formula & symmetry & system & experiment & theory & remark & highest Γ-point phonon frequency [cm-1] \\
\hline
zincblende SiGe & - & +2.25% strain along the [110] axis, no transverse cell relaxation & Si0.5Ge0.5 (diamond-type random alloy, Fd-3m): highest zone-centre phonon = 490 cm⁻¹ (film, 300 K, Raman scattering) & GFN1-xTB (tight binding) & without LO-TO splitting & 325 \\
monoclinic aluminum antimonate & P2/c & - & - & r2SCAN & without LO-TO splitting & 807 \\
rhombohedral Bi2CaSrO6 & R3 & - & - & PBEsol & without LO-TO splitting & 588 \\
Sc5InN6 & P-3m1 & - & - & PET-OMAD-S (machine-learned potential) & without LO-TO splitting & 643 \\
CaPbSO6 & P312 & - & - & WC & without LO-TO splitting & 678 \\
monoclinic CoCa3C4 & C2/m & under biaxial strain of -0.5% in the (100) plane & - & PET-OMat-S (machine-learned potential) & doubtful: it relaxed to a cell whose proportions differ from the given one's by over 8%; without LO-TO splitting & 1635 \\
tetragonal NiRh5 & P4/mmm & -2% [001] uniaxial strain & - & r2SCAN & without LO-TO splitting & 265 \\
tetragonal Ag4IClBr2 & I-4 & - & - & HISS & without LO-TO splitting & 166 \\